[PBEsol] NbW3CN3 (P3m1): elastic constant C33 = 757.0 GPa, elastic constant C44 = 153.1 GPa, Poisson's ratio (Hill average) = 0.283, longitudinal speed of sound in a polycrystal = 6.748 km/s, transverse speed of sound in a polycrystal = 3.714 km/s, elastic Debye temperature = 566.6 K
[LDA] Bi2OS2 (P4/nmm), +4.5% shear strain between [001] and [100]: energy relative to the unstrained cell = 2.401 meV/atom, shear stress = 0.795 GPa
[HSE06] Mg3ZnO4 (P3m1), +1.5% biaxial strain in the (0001) plane: computed band gap = 3.83 eV
[GAM] WGeSi (Fdd2): volume = 13.6 Å³/atom
[r2SCAN+rVV10+SOC] cubic double perovskite lead scandium niobate: computed smallest direct gap = 2.631 eV; vs observed: Pb2ScNbO6 (alloy, Pm-3m): band gap 3.2 eV (optical absorption edge)
[AFQMC] KLiF2 (C2/m): cohesive energy = 4.021 eV/atom
[HSE06] Ba3MgN2O (P4/mmm): elastic constant C13 = 46.69 GPa, elastic constant C33 = 117.3 GPa, elastic constant C44 = 18.69 GPa, Poisson's ratio (Hill average) = 0.314, longitudinal speed of sound in a polycrystal = 4.307 km/s, transverse speed of sound in a polycrystal = 2.243 km/s
[HSE06] Mg2CoZn2Cu (C2/m): density of states within about 0.4 eV of the Fermi level = 0.337 states/eV per atom, shear modulus (Hill average) = 46.35 GPa, Young's modulus (Hill average) = 119.1 GPa, highest zone-centre vibration of the computed cell = 304.4 cm⁻¹, energy of mixing from Mg2CoZn3 and Mg2CoCu3 in the R-3m structure = -36.14 meV/atom, Poisson's ratio (Hill average) = 0.285